{"formula": "Rb4Hf2B7N7F12", "sg": "P3", "xc": "r²SCAN", "mean atomic volume [Å3/atom]": 15.5}
{"formula": "Ta9Sn2C6", "sg": "P-31m", "xc": "r²SCAN", "mean atomic volume [Å3/atom]": 14.6}
{"formula": "La3SnO6", "sg": "R-3", "xc": "r²SCAN", "mean atomic volume [Å3/atom]": 17.5}
{"formula": "Th6Pt4Sn3", "sg": "I4/mcm", "xc": "r²SCAN", "mean atomic volume [Å3/atom]": 26.1}
{"formula": "Cs3PS4", "sg": "Pnma", "xc": "r²SCAN", "mean atomic volume [Å3/atom]": 34.1}
{"formula": "GaSiTe", "sg": "R-3m", "xc": "r2SCAN+D4", "mean atomic volume [Å3/atom]": 26.9}
{"formula": "Li3Ga3As4O12", "sg": "I-43d", "xc": "r²SCAN", "mean atomic volume [Å3/atom]": 15.3}
{"formula": "YBe2B13", "sg": "C2/m", "xc": "r2SCAN+rVV10", "mean atomic volume [Å3/atom]": 8.0}
{"formula": "Co7Si18", "sg": "R-3m", "xc": "r²SCAN", "mean atomic volume [Å3/atom]": 13.5}
{"formula": "TlMg3In5Te12", "sg": "I-4", "xc": "r2SCAN+rVV10", "mean atomic volume [Å3/atom]": 35.3}
{"formula": "FeAsO4 (iron(III) arsenate)", "sg": "Pnma", "expt.": "FeAsO4 (P21/c): volume = 12.36 Å³/atom (diffraction)", "xc": "r2SCAN+U+rVV10", "mean atomic volume [Å3/atom]": 12.2}
{"formula": "NiTi(PO4)2", "sg": "C2/m", "xc": "r2SCAN+U", "mean atomic volume [Å3/atom]": 10.8}
{"formula": "Sr7PbS8", "sg": "P4/mmm", "xc": "r2SCAN+rVV10", "mean atomic volume [Å3/atom]": 27.1}
{"formula": "Hf6W3Mo2Re6Zn", "sg": "C2", "xc": "r²SCAN", "mean atomic volume [Å3/atom]": 17.4}
{"formula": "GdGe39SbTe8Se31", "sg": "P1", "xc": "r²SCAN", "mean atomic volume [Å3/atom]": 25.8}
{"formula": "BaPt", "sg": "P63/mmc", "expt.": "volume = 30.01 Å³/atom (293 K, diffraction)", "xc": "r²SCAN", "mean atomic volume [Å3/atom]": 30.5}
{"formula": "ScTe2", "sg": "C2/m", "xc": "rev-vdW-DF2", "mean atomic volume [Å3/atom]": 31.4}
{"formula": "KNaNb2O6", "sg": "Amm2", "xc": "r²SCAN", "mean atomic volume [Å3/atom]": 12.7}
{"formula": "Ba9Nb10O30", "sg": "P-1", "xc": "r²SCAN", "mean atomic volume [Å3/atom]": 13.9}
{"formula": "Pt5Ge4", "sg": "I4/m", "xc": "GGA-PBEsol", "mean atomic volume [Å3/atom]": 17.5}
{"formula": "Hf9Al4C6", "sg": "C2/m", "xc": "r²SCAN", "mean atomic volume [Å3/atom]": 14.7}
{"formula": "TlTa7Mo2N10", "sg": "P-6m2", "xc": "r2SCAN+rVV10", "mean atomic volume [Å3/atom]": 11.2}
{"formula": "Sr3Nb2O8", "sg": "R-3m", "xc": "r²SCAN", "mean atomic volume [Å3/atom]": 15.7}
{"formula": "CaLa2Sb2", "sg": "P4/mbm", "xc": "r2SCAN+rVV10", "mean atomic volume [Å3/atom]": 32.2}
{"formula": "C15 ZrFe2", "sg": "Fd-3m", "expt.": "volume = 14.83 Å³/atom (diffraction)", "xc": "GGA-PBEsol", "mean atomic volume [Å3/atom]": 13.8}
{"formula": "Nb2PtTe4", "sg": "C2/m", "xc": "r²SCAN", "mean atomic volume [Å3/atom]": 24.0}
{"formula": "PdPtHgPb", "sg": "Cmcm", "xc": "r²SCAN", "mean atomic volume [Å3/atom]": 19.6}
{"formula": "AgPd2Te6", "sg": "R-3", "xc": "r2SCAN+rVV10", "mean atomic volume [Å3/atom]": 25.0}
{"formula": "ZnAl6As4Se4", "sg": "I-4m2", "xc": "r2SCAN+rVV10", "mean atomic volume [Å3/atom]": 23.4}
{"formula": "CsIr3O6", "sg": "P6_3/mcm", "case": "no spin", "xc": "r²SCAN", "mean atomic volume [Å3/atom]": 17.9}
{"formula": "SnF3", "sg": "C2/c", "xc": "r²SCAN", "mean atomic volume [Å3/atom]": 15.7}
{"formula": "HfSi2 (hafnium disilicide)", "sg": "P4/nmm", "expt.": "HfSi2 (Cmcm): volume = 16.23 Å³/atom (diffraction)", "xc": "r²SCAN", "mean atomic volume [Å3/atom]": 16.6}